Simulation summary

1. orthorhombic dicalcium stannate (space group Pbam, No. 55): DFT (r2SCAN) (remark: without LO-TO splitting) highest phonon wavenumber at q = 0 (without LO–TO splitting) 624 1/cm
2. rhombohedral Hf2Nb5 (space group R-3m, No. 166): DFT (r2SCAN) (remark: without LO-TO splitting) highest phonon wavenumber at q = 0 (without LO–TO splitting) 189 1/cm
3. delta′-niobium(III) nitride (space group P63/mmc, No. 194): hybrid DFT (HSE06) (remark: without LO-TO splitting) highest phonon wavenumber at q = 0 (without LO–TO splitting) 693 1/cm
4. rhombohedral In2S2Te (space group R3m, No. 160): r²SCAN+rVV10 (remark: without LO-TO splitting) highest phonon wavenumber at q = 0 (without LO–TO splitting) 266 1/cm
5. PtAu (space group R-3m): DFT-PBEsol (remark: without LO-TO splitting) highest phonon wavenumber at q = 0 (without LO–TO splitting) 176 1/cm
6. tetragonal SrLaYAg (space group P4mm, No. 99): DFT-PBEsol (remark: without LO-TO splitting) highest phonon wavenumber at q = 0 (without LO–TO splitting) 131 1/cm
7. hexagonal BaRh3Ga2 (space group P6/mmm, No. 191): SevenNet-0 (machine-learned potential) (remark: without LO-TO splitting) highest phonon wavenumber at q = 0 (without LO–TO splitting) 229 1/cm
8. orthorhombic TiMo (space group Cmmm, No. 65): DFT (r2SCAN) (remark: without LO-TO splitting) highest phonon wavenumber at q = 0 (without LO–TO splitting) 237 1/cm
9. rhombohedral ordered Cs0.5K0.5H (space group R3m, No. 160): PBEsol+D4 (remark: without LO-TO splitting) highest phonon wavenumber at q = 0 (without LO–TO splitting) 766 1/cm
10. L12 Ag3In, [001]–[110] shear strain: +3.38%: DFT (LDA) (remark: without LO-TO splitting) highest phonon wavenumber at q = 0 (without LO–TO splitting) 168 1/cm
11. tetragonal copper thiogallate (space group P-4m2, No. 115), at the lattice parameters of CuGaSe2: PET-OMAD-S+D3(BJ) (machine-learned potential) (remark: without LO-TO splitting) highest phonon wavenumber at q = 0 (without LO–TO splitting) 280 1/cm; vs measured: unstrained CuGaS2 (chalcopyrite, I-42d): highest zone-centre phonon 372 cm⁻¹ (Raman spectroscopy)
12. rhombohedral NiMoO3 (space group R-3, No. 148), under biaxial strain of +1% in the (0001) plane: DFT (r2SCAN) (remark: without LO-TO splitting) highest phonon wavenumber at q = 0 (without LO–TO splitting) 656 1/cm
13. LuHAt2 (space group P63/mmc), at 4 GPa: PET-MAD-S 1.6+D3(BJ) (machine-learned potential) (remark: without LO-TO splitting) highest phonon wavenumber at q = 0 (without LO–TO splitting) 986 1/cm
14. monoclinic Zr5W (space group C2/m, No. 12), at the lattice parameters of Ta5W: DFT (r2SCAN) (remark: without LO-TO splitting) highest phonon wavenumber at q = 0 (without LO–TO splitting) 232 1/cm
15. tetragonal CrCoNi2 (space group P4/mmm, No. 123): MACE-MPA-0 (machine-learned potential) (remark: without LO-TO splitting) highest phonon wavenumber at q = 0 (without LO–TO splitting) 260 1/cm
16. monoclinic CdGe2O5 (space group C2/c, No. 15): DFT (r2SCAN) (remark: without LO-TO splitting) highest phonon wavenumber at q = 0 (without LO–TO splitting) 877 1/cm